Simulation summary

Task: estimate the r2SCAN+U result for CuMoO3 [C2/c].
Answer: volume 11 Å³/atom

Task: estimate the HSE06 result for Ca3IrO6 [P21/c].
Answer: volume 13 Å³/atom

In the lab, SiSr (Cmcm) shows a volume of 27.64 Å³/atom (diffraction).
Q: What does r2SCAN give for CrB-type SiSr (without spin polarization)?
A: The volume is 28 Å³/atom.

Task: estimate the r2SCAN result for InNdO5Si [P21/c] (without spin polarization).
Answer: volume 13 Å³/atom

Q: What does r2SCAN give for Nb3N2 [C2/c]?
A: The volume is 12 Å³/atom.

Q: What does r2SCAN+rVV10 give for S6Sb2Si [P-31c]?
A: The volume is 22 Å³/atom.

Task: estimate the r2SCAN+rVV10 result for Ru3Te5 [P21/c].
Answer: volume 22 Å³/atom

Q: What does r2SCAN+rVV10 give for Au2SbV [P-1]?
A: The volume is 19 Å³/atom.

Q: What does r2SCAN give for Mo2O6Sn [P21]?
A: The volume is 11 Å³/atom.

Q: What does r2SCAN+rVV10 give for BeHgO2 [Immm]?
A: The volume is 14 Å³/atom.

Q: What does r2SCAN+rVV10 give for HfSbSe6Si [P-31m]?
A: The volume is 25 Å³/atom.

Task: estimate the r2SCAN result for LuNbO3 [R-3].
Answer: volume 14 Å³/atom

Task: estimate the r2SCAN result for AcScHfO5 [Fdd2].
Answer: volume 14 Å³/atom

Experiment gives O5P2 (Pnma) a volume of 11.69 Å³/atom (diffraction).
Q: What does r2SCAN+rVV10 give for O5P2 [C2/m]?
A: The volume is 12 Å³/atom.

Q: What does r2SCAN give for HfLaO5Sc [P21]?
A: The volume is 14 Å³/atom.

Experimentally, AgF2 (Pbca) has a volume of 13.80 Å³/atom (diffraction).
Task: estimate the r2SCAN result for AgF2 [P41212].
Answer: volume 14 Å³/atom

Task: estimate the r2SCAN result for NdO7W2 [I4/mmm].
Answer: volume 12 Å³/atom

Q: What does r2SCAN+rVV10 give for In2S5Sn [Cm]?
A: The volume is 23 Å³/atom.

Task: estimate the r2SCAN+U result for Ni2O5Y2 [Pna21].
Answer: volume 13 Å³/atom

Q: What does r2SCAN give for N3Zn5 [C2/m]?
A: The volume is 13 Å³/atom.

Task: estimate the r2SCAN+rVV10 result for NbNi3Se5 [P21/m].
Answer: volume 18 Å³/atom

Q: What does r2SCAN give for LiN4Nb2Ta [Pbcn]?
A: The volume is 10 Å³/atom.

Task: estimate the r2SCAN+rVV10 result for BiO5Y2 [P21].
Answer: volume 14 Å³/atom

Q: What does rev-vdW-DF2 give for Ba2K7Se15Ta3 [P21]?
A: The volume is 27 Å³/atom.

Q: What does r2SCAN+rVV10 give for GdN4NbSi [Ama2]?
A: The volume is 13 Å³/atom.

Q: What does r2SCAN give for AsAuMg [Pnma]?
A: The volume is 19 Å³/atom.

Task: estimate the r2SCAN+rVV10 result for OsSe6 [C2].
Answer: volume 23 Å³/atom

Task: estimate the r2SCAN result for P2Sr2Ta [P-421m].
Answer: volume 25 Å³/atom

Q: What does r2SCAN+rVV10 give for AsHfLaO6 [P-1]?
A: The volume is 13 Å³/atom.

Task: estimate the PBEsol result for HfNbO4 [I41md].
Answer: volume 12 Å³/atom

Q: What does r2SCAN give for CoFeSiTi2 [Cm]?
A: The volume is 13 Å³/atom.

Measurements on O5Ti3 (Cmcm) find a volume of 10.77 Å³/atom (diffraction).
Q: What does r2SCAN+U give for O5Ti3 [Cc]?
A: The volume is 11 Å³/atom.